Calculated properties

monoclinic CsVS2 (cesium vanadium sulfide) (#15)
functional: MS-PBEl
computed Eg (direct): 0.770 eV

CsCl2 (I4/mmm), -1.5% uniaxial strain along [100]
functional: r²SCANh
computed Eg (direct): 3.282 eV

InCl2I (C2/m)
functional: GW (G0W0 from PBE)
computed Eg (direct): 4.540 eV

cubic K3TeF (#221)
functional: DFT-LDA
computed Eg (direct): 2.267 eV

BaLaCl5 (C2/c)
functional: DD-r²SCANH+SOC
computed Eg (direct): 7.069 eV

tetragonal Bi2O2Se (#139), under biaxial strain of +3% in the (100) plane, other dimensions fixed
functional: HSE06 hybrid DFT
computed Eg (direct): 1.710 eV
strain energy: 18.63 meV per atom
average in-plane stress (σxx + σyy)/2 (tensile > 0): 5.058 GPa

tetragonal Ba4Se3Te (#139), ε_[110] = +0.5%, uniaxial
functional: PBE0
computed Eg (direct): 3.309 eV

monoclinic CsKAuSb (cesium potassium gold antimonide) (#11), at a pressure of 2 GPa
functional: r2SCAN meta-GGA
computed Eg (direct): 1.087 eV

monoclinic Ga3AlN4 (gallium aluminum nitride) (#8)
functional: HSE06 hybrid DFT
computed Eg (direct): 1.661 eV
experimental value: Ga3AlN4 (alloy, P63mc): band gap 3.95 eV (film, 106 nm, 300 K, spectroscopic ellipsometry)

rhombohedral MgCd2Zn2O5 (magnesium cadmium zinc oxide) (#160), under biaxial strain of +2% in the (10-10) plane, other dimensions fixed
functional: r2SCAN meta-GGA
computed Eg (direct): 0.660 eV

orthorhombic HfSi2C3 (#25)
functional: TPSSh
computed Eg (direct): 1.618 eV

SnGeSi6 (Pmm2), at 2 GPa
functional: ωB97X
computed Eg (direct): 5.198 eV